Computed values

inverse Heusler Fe2CoGa was studied in GGA-PBE, where its volume per atom equals 11.8 Å³/atom. In experiments on Fe2CoGa (Fm-3m), the volume is 11.99 Å³/atom (diffraction).
Mn(HCO3)2 (manganous bicarbonate) (space group #14) was studied in PBEsol+DMFT at 600 K, where its relative DMFT spectral weight of the magnetic ions at the poorer gap edge (taken as 0 for no gap or a gap set by a wide band) equals 5 % and its site-averaged persistent magnetic moment μ_Mn in DMFT equals 4.9 μB.
Within PBEsol+DMFT at 1200 K, O3-type sodium chromite (double counting: following, kelvin: 1200) is found to have a relative DMFT spectral weight of the magnetic ions at the poorer gap edge (taken as 0 for no gap or a gap set by a wide band) of 79 %.
CaPb2TeO6 (space group #14) was studied in r²SCAN, where its enthalpy of formation equals -1.72 eV atom⁻¹.